{"formula": "ordered AuCl₀.₅I₀.₅", "sg": "P3m1, trigonal", "xc": "PBEsol", "remark": "doubtful; without LO-TO splitting", "highest optical phonon frequency at Γ [cm-1]": 212}
{"formula": "ZrC", "sg": "Fm-3m", "case": "on the lattice of TaC", "xc": "PET-OMAD-S (machine-learned potential)", "remark": "without LO-TO splitting", "highest optical phonon frequency at Γ [cm-1]": 564}
{"formula": "ordered Mg₀.₅Cd₀.₅Cl₂", "case": "isolated sheet, +4% uniaxial strain in its plane, at right angles to a shortest lattice vector", "xc": "LDA", "remark": "doubtful; without LO-TO splitting", "highest optical phonon frequency at Γ [cm-1]": 352}
{"formula": "HfV₃O₈", "sg": "Pm, monoclinic", "xc": "PET-OMat-S (machine-learned potential)", "remark": "without LO-TO splitting", "highest optical phonon frequency at Γ [cm-1]": 956}
{"formula": "2H beta-GaSe", "case": "-1.5% biaxial strain in the (0001) plane", "xc": "PET-MAD-S 1.6+D3(BJ) (machine-learned potential)", "remark": "without LO-TO splitting", "highest optical phonon frequency at Γ [cm-1]": 311, "experiment": "unstrained GaSe (hexagonal layered (beta), P63/mmc): highest zone-centre phonon 306.4 cm⁻¹ (single crystal, Raman scattering)"}
{"formula": "Ge3Zr2TiO9", "sg": "Amm2", "xc": "SevenNet-0 (machine-learned potential)", "remark": "without LO-TO splitting", "highest optical phonon frequency at Γ [cm-1]": 780}
{"formula": "YScInN₃", "sg": "P3m1, trigonal", "case": "+1.2% shear strain between [11-20] and [0001]", "xc": "PBE", "remark": "without LO-TO splitting", "highest optical phonon frequency at Γ [cm-1]": 573}
{"formula": "ordered Ga₀.₄Al₀.₆N", "sg": "R3m, rhombohedral", "xc": "PBEsol", "remark": "without LO-TO splitting", "highest optical phonon frequency at Γ [cm-1]": 825}
{"formula": "Al4P2AsSb", "sg": "Pmm2", "xc": "GFN1-xTB (tight binding)", "remark": "without LO-TO splitting", "highest optical phonon frequency at Γ [cm-1]": 409}
{"formula": "ZrGe", "sg": "Fm-3m", "xc": "LDA", "remark": "without LO-TO splitting", "highest optical phonon frequency at Γ [cm-1]": 257}
{"formula": "PbCdSeTe", "sg": "R3m", "xc": "PET-OMat-S (machine-learned potential)", "remark": "without LO-TO splitting", "highest optical phonon frequency at Γ [cm-1]": 126}
{"formula": "HfRuSi", "sg": "F4̄3m, cubic", "case": "on the lattice of HfCoSi", "xc": "MACE-MPA-0 (machine-learned potential)", "remark": "without LO-TO splitting", "highest optical phonon frequency at Γ [cm-1]": 325}
{"formula": "InAs", "case": "+1.5% biaxial strain in the (110) plane", "xc": "PBE", "remark": "without LO-TO splitting", "highest optical phonon frequency at Γ [cm-1]": 197, "experiment": "unstrained InAs (F-43m): highest zone-centre phonon 214.8 cm⁻¹"}
{"formula": "Rh₃Si₂", "sg": "P3̄m1, trigonal", "case": "+2% biaxial strain in the (0001) plane", "xc": "MACE-MPA-0 (machine-learned potential)", "remark": "without LO-TO splitting", "highest optical phonon frequency at Γ [cm-1]": 308}
{"formula": "Sc₃Y₂N₅", "sg": "I4/mmm, tetragonal", "xc": "PBEsol", "remark": "without LO-TO splitting", "highest optical phonon frequency at Γ [cm-1]": 628}
{"formula": "ordered TlI₀.₅Br₀.₅", "sg": "P4/mmm, tetragonal", "xc": "LDA", "remark": "without LO-TO splitting", "highest optical phonon frequency at Γ [cm-1]": 85}
{"formula": "CdTe", "case": "-1% biaxial strain in the (111) plane", "xc": "CHGNet 0.3.0+D3(BJ) (machine-learned potential)", "remark": "without LO-TO splitting", "highest optical phonon frequency at Γ [cm-1]": 118, "experiment": "unstrained CdTe (F-43m): highest zone-centre phonon 141 cm⁻¹ (Raman scattering)"}
{"formula": "Zn3HgS3Se", "sg": "Pm", "xc": "Stillinger-Weber (force field)", "remark": "without LO-TO splitting", "highest optical phonon frequency at Γ [cm-1]": 449}
{"formula": "hexagonal La₂O₃", "xc": "PBEsol", "remark": "without LO-TO splitting", "highest optical phonon frequency at Γ [cm-1]": 439, "experiment": "highest zone-centre phonon 408 cm⁻¹ (single crystal, Raman spectroscopy)"}
{"formula": "PtAgCuAl", "sg": "Pmmm, orthorhombic", "xc": "optB88-vdW", "remark": "without LO-TO splitting", "highest optical phonon frequency at Γ [cm-1]": 224}
{"formula": "ordered Zr₀.₅Ti₀.₅Si", "sg": "Pmm2, orthorhombic", "xc": "PBE", "remark": "without LO-TO splitting", "highest optical phonon frequency at Γ [cm-1]": 367}
{"formula": "MnFe₂CoNi₈", "sg": "P4/mmm, tetragonal", "xc": "PET-OMat-S (machine-learned potential)", "remark": "without LO-TO splitting", "highest optical phonon frequency at Γ [cm-1]": 281}
{"formula": "Y₃GaN₄", "sg": "R3̄m, rhombohedral", "xc": "PBE", "remark": "without LO-TO splitting", "highest optical phonon frequency at Γ [cm-1]": 570}
{"formula": "TaTe₂", "case": "isolated sheet", "xc": "PBE", "remark": "without LO-TO splitting", "highest optical phonon frequency at Γ [cm-1]": 216}
{"formula": "SnTiReTe₆", "sg": "Cm, monoclinic", "xc": "PET-OMat-S (machine-learned potential)", "remark": "without LO-TO splitting", "highest optical phonon frequency at Γ [cm-1]": 274}
{"formula": "ZrO₂", "sg": "P4₂/nmc, tetragonal", "case": "-1.2% uniaxial strain along [001]", "xc": "rigid-ion Morse (force field)", "remark": "doubtful: this method may have relaxed the cell to another structure than the given one; without LO-TO splitting", "highest optical phonon frequency at Γ [cm-1]": 748, "experiment": "unstrained ZrO2 (tetragonal, P42/nmc): highest zone-centre phonon 648 cm⁻¹ (powder, Raman spectroscopy)"}
{"formula": "MgSnN₂", "sg": "P3m1, trigonal", "case": "at 20 GPa", "xc": "PBEsol", "remark": "without LO-TO splitting", "highest optical phonon frequency at Γ [cm-1]": 725}
{"formula": "GaAlN2", "sg": "P3m1", "case": "+1.5% biaxial strain in the (0001) plane", "xc": "PBEsol", "remark": "without LO-TO splitting", "highest optical phonon frequency at Γ [cm-1]": 688}
{"formula": "tiemannite (HgSe)", "case": "-2.4% biaxial strain in the (111) plane", "xc": "PBE", "remark": "without LO-TO splitting", "highest optical phonon frequency at Γ [cm-1]": 118, "experiment": "unstrained HgSe (F-43m): highest zone-centre phonon 132 cm⁻¹ (far-infrared reflectivity)"}
{"formula": "VCo₂Si₆", "sg": "P3̄m1, trigonal", "xc": "MACE-MPA-0 (machine-learned potential)", "remark": "without LO-TO splitting", "highest optical phonon frequency at Γ [cm-1]": 370}
{"formula": "BaCu₂S₂", "sg": "I4/mmm, tetragonal", "xc": "r2SCAN", "remark": "without LO-TO splitting", "highest optical phonon frequency at Γ [cm-1]": 297}
{"formula": "TaW", "sg": "Cmmm, orthorhombic", "case": "+1.5% uniaxial strain along [100]", "xc": "PBEsol", "remark": "without LO-TO splitting", "highest optical phonon frequency at Γ [cm-1]": 197}